HfOsP in No. 189 (on the lattice of TiOsP) was studied in BLYP, where its computed energy band gap equals 0.0 eV. In experiments on unstrained HfOsP (P-62m), the band gap is 0 eV (a metal, no gap).
Within RPA@PBEsol, CoCu4In in No. 216 (remark: not the ground state; doubtful: it includes the strain energy of another functional's geometry) is found to have a formation enthalpy of 0.1 eV per atom.
Ca2SnBi in P4/mmm was studied in r²SCAN, where its density of electronic states g(E) within roughly 0.4 eV on either side of the Fermi level equals 0.386 states/eV per atom.
3R-MoS2 in No. 160 (-2% uniaxial strain along [1-100]) was studied in PET-MAD-S 1.6+D3(BJ) (machine-learned potential), where its lowest zone-center optical phonon frequency (negative if imaginary) equals 264.3 cm⁻¹.
ordered KLiSe0.5Te0.5 in No. 99 was studied in PBEsol, where its electron effective mass m* equals 0.26 m0.
chalcopyrite MgSiP2 in I-42d was studied in r²SCAN, where its bulk modulus B0 equals 80 GPa.
La2Au in No. 164 was studied in HSE06 (remark: without LO-TO splitting), where its maximum zone-center phonon frequency (no LO-TO splitting) equals 99 cm⁻¹.
Within DD-RSH-CAM, CaZrGeO5 in No. 15 (+1.6% biaxial strain in the (001) plane, other dimensions held) is found to have a computed min. direct gap of 7.293 eV.
Within MS0, FeNiP in No. 189 is found to have a density of electronic states g(E) within roughly 0.2 eV on either side of the Fermi level of 0.403 states/eV per atom, a spin polarization near EF of 14.46 % and a max. atomic spin moment ms of 1.864 Bohr magnetons.
Within LDA, InGeBi in No. 8 is found to have an average volume per atom of 25 A^3/atom.
Ti2Ru3AgAl2 in No. 119 was studied in PET-MAD-S 1.6 (machine-learned potential), where its G_VRH equals 84.95 GPa, its VRH Young's modulus equals 219.9 GPa, its elastic stiffness coefficient c11 equals 296.6 GPa, its elastic stiffness coefficient c12 equals 123.0 GPa, its elastic stiffness coefficient c13 equals 129.7 GPa and its elastic stiffness coefficient c33 equals 248.7 GPa.
SrCaZn in P4/nmm was studied in PBEsol, where its lowest zone-center optical phonon frequency (negative if imaginary) equals 64.07 cm⁻¹.
Within r2SCAN+D3(BJ), spinel CdAl2O4 (remark: without LO-TO splitting) is found to have a maximum zone-center phonon frequency (no LO-TO splitting) of 799 cm⁻¹.
Within MACE-MPA-0 (machine-learned potential), Co5Ir in C2/m is found to have a lowest zone-center optical phonon frequency (negative if imaginary) of 96.80 cm⁻¹.
Within r²SCAN, InAl2P2Bi in Cm is found to have a computed min. direct gap of 0.925 eV.
Within PBEsol, ordered Cd0.2Zn0.8Te in No. 156 (-1% biaxial strain in the (0001) plane) (remark: without LO-TO splitting) is found to have a maximum zone-center phonon frequency (no LO-TO splitting) of 203 cm⁻¹.
Within vdW-DF-cx, ScAgCuMg in No. 216 is found to have a computed energy band gap of 0.0 eV.
YLu3Zr2P6 in Amm2 was studied in PET-OMAD-S (machine-learned potential), where its average volume per atom equals 20 A^3/atom.
Within HSE06, NaH in R3m is found to have a computed energy band gap of 4.1 eV.
TaPd2Ni in P4/mmm (-2.4% biaxial strain in the (001) plane) was studied in vdW-DF2, where its total magnetic moment per atom equals 0.2 μB/atom.
ScNiAs in F-43m (-1% biaxial strain in the (001) plane) was studied in PBEsol, where its average volume per atom equals 16 A^3/atom.
BaMnAs in No. 129 was studied in HSE06+D3(BJ) (remark: doubtful: it relaxed to a cell whose proportions differ from the given one's by over 8%), where its average volume per atom equals 28 A^3/atom.
LaScTa2O8 in No. 5 (-2% biaxial strain in the (100) plane) was studied in RS-DDH, where its computed energy band gap equals 5.8 eV.
Within r²SCAN, Na2ScSbS4 in No. 10 is found to have a total (electronic + ionic) dielectric constant of 36.
Within PET-OMat-S (machine-learned potential), NbV2N in No. 12 is found to have an average volume per atom of 13 A^3/atom.
ordered Mg0.2Cd0.8S0.4Te0.6 in No. 160 was studied in PBEsol, where its bulk modulus B0 equals 46 GPa.
RbK2ScCl6 in No. 148 (+1.5% uniaxial strain along [11-20], other dimensions held) was studied in PBEsol, where its computed energy band gap equals 4.2 eV.
Within HSE06, Ni2B in No. 140 (-1% biaxial strain in the (001) plane) is found to have an average volume per atom of 8 A^3/atom. In experiments on unstrained Ni2B (I4/mcm), the volume is 8.82 Å³/atom (diffraction).
TaNb3Pt in No. 8 was studied in optB88-vdW, where its density of electronic states g(E) within roughly 0.4 eV on either side of the Fermi level equals 0.881 states/eV per atom.
Within HSE06, CaAg2Ge2 in I4/mmm is found to have a computed energy band gap of 0.0 eV.
Within PET-OMAD-S (machine-learned potential), MgCdGe2P4 in I-4 is found to have a G_VRH of 31.35 GPa, a VRH Young's modulus of 81.81 GPa, an elastic stiffness coefficient c11 of 102.1 GPa, an elastic stiffness coefficient c12 of 56.69 GPa, an elastic stiffness coefficient c13 of 55.62 GPa and an elastic stiffness coefficient c33 of 89.47 GPa.
LuSbS in No. 139 was studied in PBEsol, where its volumetric mass density equals 8.181 g/cm^3, its avg. NN distance rNN equals 2.702 Å, its a-axis length equals 3.985 Å, its c-axis lattice parameter equals 16.81 Å and its average of the 5 shortest interatomic distances from the S site equals 2.825 Å.